Ti2PbC MAX phase by r²SCAN → V/N 15.6 Å3/atom
(311) Fe5Pd7 surface (C2/m, No. 12) by r²SCAN → vacuum work function 4.70 eV
Sr2Hf3O8 (C2/m, No. 12), Ca_i by r2SCAN, against HSE06's band edges → depth ΔE of the deepest defect level from the closer of E_c and E_v 0.89 eV
Li4MgAl (Immm, No. 71) by r2SCAN+rVV10 → rigidity modulus 22 GPa, E-modulus 52 GPa
RuN2 (Pnnm) by r²SCAN → V/N 9.0 Å3/atom
Ga2S3 (R-3m) by HSE06+D3 → theoretical direct gap E_g^dir 1.41 eV, theoretical E_g (with SOC) 0.85 eV, density ρ 4.33 g cm⁻³, energy relative to competing phases 124 meV per atom [measured: Ga2S3 (Cc): band gap 3.4 eV; Ga2S3 (hexagonal): density 3.7 g/cm³; Ga2S3 (α, monoclinic, Cc): optical gap 3.44 eV]
double perovskite strontium nickel tungstate (I4/m, No. 87) by r2SCAN+U+rVV10 → theoretical direct gap E_g^dir 3.48 eV, theoretical E_g (with SOC) 3.41 eV [measured: optical gap 3.17 eV (from a Tauc plot for direct transitions, at room temperature, by diffuse reflectance, on a powder)]
BeCdSi2Sb4 (I-4, No. 82) by HSE06 → formation energy from the elements 0.04 eV per atom
AlAsSe3 (Cmc2_1, No. 36) by rev-vdW-DF2 → formation energy from the elements -0.48 eV per atom
(114) Pt2Sn surface (I4/mmm, No. 139) by r²SCAN → surface energy 1.03 J/m2
La8Sc7GaO24 (P-1, No. 2) by HSE06 → V/N 13.1 Å3/atom
(112) TiNb7 surface (I4/mmm, No. 139) by PBEsol → surface energy 2.42 J/m2
(111) Ag2CuSbO4 surface (P1, No. 1) by r²SCAN → surface energy 0.36 J/m2
Pb7Ni8TiI8O48 (P1, No. 1) by HSE06 → theoretical E_g 1.96 eV
Dy2AsSe (Pmmn), (010) surface by r2SCAN+rVV10 → surface energy 0.86 J/m2
TbTi4N6 (Cmcm, No. 63) by r²SCAN → bulk elastic modulus 239 GPa
Sr2Zr7O16 (R-3, No. 148), Al_i by the study of a defect (r2SCAN, against HSE06's band edges) → ΔH_f of the defect at E_F = E_VBM + E_g/2 in its most favorable growth limit -1.00 eV, midgap interstitial formation energy E_form relative to the elemental phase -1.49 eV
Rb3CaNb4(PO4)8 (P1) by PBEsol (remark: the magnetic order is undecided) → net spin moment 0.02 μB/atom
Rb3TaO4 (Pnma, No. 62) by r²SCAN → bulk elastic modulus 28 GPa
YCo2Ge2 (I4/mmm), (105) surface, no spin by r²SCAN → surface energy 1.57 J/m2
Fe7Si4O16 (P2_1/c, No. 14) by r2SCAN+U → net spin moment 0.00 μB/atom
Mg2HgTe3 (Cc, No. 9), Zn_i by the study of a defect (r2SCAN+rVV10, against HSE06's band edges, with one trapped carrier's self-interaction removed) → ΔH_f of the defect at E_F = E_VBM + E_g/2 in its most favorable growth limit 1.57 eV, midgap interstitial formation energy E_form relative to the elemental phase 0.82 eV
AgZnGaTe3 (Cm, No. 8) by G0W0 with spin-orbit coupling → theoretical E_g 1.00 eV
YNiZn (Pnma), (112) surface, no spin by r²SCAN → surface energy 1.37 J/m2